Computed values

Calculations on GaSbTe3 (space group R3m) with PBE+D3(BJ) yield a density of states within about 0.2 eV of the Fermi level of 0.328 states/eV per atom.

With TPSS, we obtain for Hg5SeTe4 (space group Imm2) (remark: doubtful: it includes the strain energy of another functional's geometry) a formation energy of -0.13 eV/atom.

With PBEsol, we obtain for CsCu2Br3 (space group Cmcm) (at the lattice parameters of CsCu2I3) a hole mass (harmonic mean over directions) of 2.047 m_e.

Calculations on CdCl2-type nickelous chloride (space group R-3m) (-3% (0001) biaxial strain) with PBE+D3(BJ) yield a volume of 18.8 Å³/atom. Experiment gives unstrained NiCl2 (R-3m) a volume of 20.31 Å³/atom (diffraction).